| Formula | Symmetry | System | Functional | Remark | Result | observed |
|---|---|---|---|---|---|---|
| Au5CuSn6 | P-3m1 | Zn substituting for Au (site 2 of 3), 6.67% Zn | DFT-PBE | - | near-Fermi-level density of states (DOS, window half-width ≈ 0.4 eV) 0.332 states/eV per atom | - |
| MgTaReZn | F-43m | V substituting for Re, 1 in 8 | DFT-PBEsol | - | near-Fermi-level density of states (DOS, window half-width ≈ 0.4 eV) 0.623 states/eV per atom; spin polarization P close to the Fermi level -6.36 %; net μ_spin per cell 1.576 Bohr magnetons; maximum spin magnetic moment on a single atom 1.306 Bohr magnetons | - |
| LuAl3 | P63/mmc | - | r2SCAN+SOC | - | near-Fermi-level density of states (DOS, window half-width ≈ 0.4 eV) 0.328 states/eV per atom | - |
| awaruite (FeNi3) | - | - | DFT-PBE | - | near-Fermi-level density of states (DOS, window half-width ≈ 0.4 eV) 0.848 states/eV per atom; spin polarization P close to the Fermi level -59.58 %; maximum spin magnetic moment on a single atom 2.959 Bohr magnetons | ordered moment = 2.97 μB (for Fe, neutron diffraction) |
| WNbSe4 | P-6m2, #187 | - | PBE+D3(BJ) | - | near-Fermi-level density of states (DOS, window half-width ≈ 0.4 eV) 0.402 states/eV per atom | - |
| Al5Ta3 | Pmmm, #47 | Sn_Al defect (site 1 of 4), with 5% tin | DFT-PBE | - | near-Fermi-level density of states (DOS, window half-width ≈ 0.4 eV) 0.504 states/eV per atom | - |
| SrPt2 | Fd-3m | Ta substituting for Sr, 1 in 8 | DFT (r2SCAN) | - | near-Fermi-level density of states (DOS, window half-width ≈ 0.4 eV) 0.550 states/eV per atom | - |
| HfTiCN | R3m, #160 | - | DFT-PBE | - | near-Fermi-level density of states (DOS, window half-width ≈ 0.4 eV) 0.274 states/eV per atom | - |
| yttrium hexaboride | Pm-3m, #221 | neutral V_Y defect, 28-atom supercell | LAK | - | near-Fermi-level density of states (DOS, window half-width ≈ 0.4 eV) 0.055 states/eV per atom | - |
| NbScSe6 | - | two-dimensional crystal | DFT-PBE | - | near-Fermi-level density of states (DOS, window half-width ≈ 0.4 eV) 0.309 states/eV per atom | - |
| NiCoRu2 | Pmmm, #47 | Fe_Ru defect, with 6.25% iron | DFT-PBEsol | - | near-Fermi-level density of states (DOS, window half-width ≈ 0.4 eV) 1.319 states/eV per atom; spin polarization P close to the Fermi level -5.27 %; net μ_spin per cell 12.56 Bohr magnetons; maximum spin magnetic moment on a single atom 2.487 Bohr magnetons | - |
| β-PbLi | - | - | DFT (r2SCAN) | - | near-Fermi-level density of states (DOS, window half-width ≈ 0.4 eV) 0.326 states/eV per atom | - |
| Si2CGe | Pmm2, #25 | In_Si defect (next to 2 C), on 1 of 16 sublattice sites | DFT (r2SCAN) | - | near-Fermi-level density of states (DOS, window half-width ≈ 0.4 eV) 0.136 states/eV per atom | - |
| AlB2As2P | P3m1, #156 | neutral B_P defect (site 1 of 2), 48-atom supercell | DFT-PBEsol | - | near-Fermi-level density of states (DOS, window half-width ≈ 0.4 eV) 0.090 states/eV per atom | - |
| PtTiSTe3 | Pm, #6 | Se_Te defect (site 2 of 3), on 1 of 12 sublattice sites | DFT (LDA) | - | near-Fermi-level density of states (DOS, window half-width ≈ 0.4 eV) 0.295 states/eV per atom | - |
| Nb2PbBaO6 | P4/mmm, #123 | neutral V_O defect (2-fold site), 40-atom supercell | DFT-PBEsol | - | near-Fermi-level density of states (DOS, window half-width ≈ 0.4 eV) 0.263 states/eV per atom | - |
| NbHfN2 | P3m1, #156 | neutral V_Nb defect, 36-atom supercell | DFT (LDA) | - | near-Fermi-level density of states (DOS, window half-width ≈ 0.4 eV) 0.351 states/eV per atom | - |
| MoTiN2 | P-6m2, #187 | C_N defect, doped with 5.56% carbon and biaxially strained by +0.8% in the (0001) plane | DFT (LDA) | - | near-Fermi-level density of states (DOS, window half-width ≈ 0.4 eV) 0.368 states/eV per atom | - |
| TiZnTe4 | P2/m | - | DFT-PBEsol | - | near-Fermi-level density of states (DOS, window half-width ≈ 0.4 eV) 0.482 states/eV per atom | - |
| tin ditelluride | I41/amd, #141 | neutral V_Te defect, 24-atom supercell | DFT-PBEsol | - | near-Fermi-level density of states (DOS, window half-width ≈ 0.4 eV) 0.569 states/eV per atom | - |
| MoWC | P21/c, #14 | - | DFT (LDA) | - | near-Fermi-level density of states (DOS, window half-width ≈ 0.4 eV) 0.515 states/eV per atom | - |
| CoFeB | Fmmm, #69 | - | DFT-PBEsol | - | near-Fermi-level density of states (DOS, window half-width ≈ 0.4 eV) 0.879 states/eV per atom; spin polarization P close to the Fermi level -26.29 %; maximum spin magnetic moment on a single atom 1.747 Bohr magnetons | - |
| MoTiS4 | P-6m2, #187 | Se_S defect (next to 3 Ti), on 1 of 16 sublattice sites | DFT (LDA) | doubtful | near-Fermi-level density of states (DOS, window half-width ≈ 0.4 eV) 0.236 states/eV per atom | - |
| MoW2GeSi5 | Fmm2, #42 | - | DFT (LDA) | - | near-Fermi-level density of states (DOS, window half-width ≈ 0.4 eV) 0.144 states/eV per atom | - |